First-principles data

GW (G0W0@PBEsol) predicts that BAl₂N₃ (P3m1) has a computed smallest direct gap of 5.588 eV.

PBEsol predicts that rock-salt ScS (Fm-3m) has a volume of 17.0 Å³ per atom. In the lab, ScS (Fm-3m) shows a volume of 17.23 Å³/atom (diffraction).